Calculated properties

With DFT-PBE, we obtain for an isolated sheet of zirconium disulphide an ionization energy of 6.55 eV. With PBE+D3(BJ), we obtain for TaPtS4 in C2/m a mean density of states in a window of roughly ±0.2 eV centred on E_F of 0.550 states/eV per atom. Calculations on Co5Ni2SiGe3 in P-6m2 (at 6 gigapascals) with DFT (r2SCAN) yield a mean density of states in a window of roughly ±0.4 eV centred on E_F of 0.632 states/eV per atom, a near-E_F spin polarization of -28.04 % and a maximum local spin moment of 1.192 μB. Calculations on TiPdSi2 in Pmmm with DFT-PBE yield a mean density of states in a window of roughly ±0.2 eV centred on E_F of 0.464 states/eV per atom and an average electron speed at the Fermi level of 4.582 10⁵ m/s. With DFT-PBEsol, we obtain for Mo2Rh3 in P-3m1 (at 15 gigapascals) a calculated band-gap energy of 0.00 eV. With GFN1-xTB (tight binding), we obtain for rock-salt indium mononitride in Fm-3m (initial structure: rock salt) a volume of 14.3 Å^3/atom. In experiments on InN (P63mc), the volume is 15.39 Å³/atom (diffraction). Calculations on AuInNI in R3m with DFT (LDA) yield a volume of 20.4 Å^3/atom. With DFT (LDA), we obtain for ZrNb4VN6 in P3m1 (at 4 gigapascals) a mean density of states in a window of roughly ±0.4 eV centred on E_F of 0.531 states/eV per atom.